| Crystal | Space group | System | experimental value | Method | Remark | Result |
|---|---|---|---|---|---|---|
| GaTaC2 | R3m | neutral Ga_Ta, supercell size: 28 atoms | - | PBE | doubtful: the moment doesn't fit the electron count, so bands are partly filled on this k-mesh | calculated largest gap near EF 0.913 eV; calculated HOMO-LUMO energy gap ΔEHL 0.000 eV |
| HfZrSe2Te2 | P2/m | sheet, 2 layers | - | PBE | - | work function Φ 4.9 eV |
| SnO | Pnma | sheet, 3-layer slab | - | rVV10 | - | avg. NN distance rNN 2.163 Å; z_max − z_min of the atomic positions 14.56 Å; mean interlayer distance 5.935 Å |
| SiGe2C5 | I-42m | - | - | PBEsol | - | volume per atom 10 A^3/atom |
| Pt2SiGe | Pmc21 | (010)-oriented surface, 12.2 Å thick | - | PET-OMat-S (machine-learned potential) | - | γ_surf 1.5 J/m2 |
| Hg4ZnSe5 | Cm | - | - | WC | - | calculated HOMO-LUMO energy gap ΔEHL 0.000 eV |
| wurtzite AgBr | - | (11-20)-oriented surface, 8.7 Å thick | bulk AgBr (phase not stated): smallest direct gap 4.44 eV (4.2 K, exciton peak plus binding energy, optical absorption) | PBEsol | - | calculated smallest direct gap 1.632 eV |
| Ta2Sn2Se3S5 | - | sheet | - | PBE | doubtful: it includes the strain energy of another functional's geometry | formation energy -0.6 eV atom⁻¹ |
| Hf2Au | I4/mmm | - | - | PBEsol | - | density of states within about 0.2 eV of the Fermi energy 0.363 states/eV per atom; average Fermi velocity 4.939 10⁵ m/s |
| IrCoGeSi | P21 | (100)-oriented surface, 13.9 Å thick | - | PBEsol | - | calculated Eg 0.0 eV |
| MoPt2-type VPt2 | Immm | - | formation enthalpy -111.6 kJ/mol (direct synthesis calorimetry at 1473 K) | r²SCAN | doubtful: it includes the strain energy of another functional's geometry | formation energy -0.6 eV atom⁻¹ |
| Ge2N2O | Imm2 | - | Ge2N2O (Cmc21): volume 13.68 Å³/atom (diffraction) | PBEsol+D3 | - | volume per atom 13 A^3/atom |
| FeSi-type OsSi | P213 | (001) surface, 9.6 Å film | - | vdW-DF2 | doubtful: it includes the strain energy of another functional's geometry | γ_surf 2.2 J/m2 |
| Sr5Ca3 | I4/mmm | - | - | PBEsol | - | density of states within about 0.4 eV of the Fermi energy 1.122 states/eV per atom |
| HfSe2 | P21/c | (001)-oriented surface, 13.2 Å thick | - | HSE06@PBE | - | ionization energy 5.8 eV |
| CdHgZn2S4 | R3m | neutral Cd vacancy, 32-atom cell | - | PBEsol | doubtful: the moment doesn't fit the electron count, so bands are partly filled on this k-mesh | calculated largest gap near EF 0.895 eV; calculated HOMO-LUMO energy gap ΔEHL 0.000 eV |
| Al3GaO6 | R3 | Pb_Al (site 2 of 3), substitution level 1/12 | - | PBE | - | lattice constant a 4.955 Å; lattice parameter c 13.45 Å; average of the 6 shortest interatomic distances from the doping site 2.270 Å; ΔV/V (per-atom volumes) 4.981 % |
| WMoN2 | I4mm | - | - | PET-OMat-S (machine-learned potential) | - | formation energy -0.2 eV atom⁻¹ |
| MoPt | Pmma | (001) surface, 14.7 Å film | - | LDA | - | γ_surf 2.6 J/m2 |
| GaAlB2N4 | Cm | Mg_Ga, substitution level 1/4 | - | r²SCAN | doubtful: it includes the strain energy of another functional's geometry | ΔE_sub 1.4 eV |
| Si3C | P3m1 | - | - | LDA | - | density of states within about 0.4 eV of the Fermi energy 0.230 states/eV per atom |
| HfZrCN | R3m | (11-20) surface, 6.5 Å film | - | PBE | doubtful: it includes the strain energy of another functional's geometry | γ_surf 3.1 J/m2 |
| L10 AuCu | - | neutral Au_Cu, supercell size: 32 atoms | - | PBE | - | density of states within about 0.4 eV of the Fermi energy 0.299 states/eV per atom |
| L10 FePt | P4/mmm | (110)-oriented surface, 7.6 Å thick | - | SevenNet-0 (machine-learned potential) | - | γ_surf 1.5 J/m2 |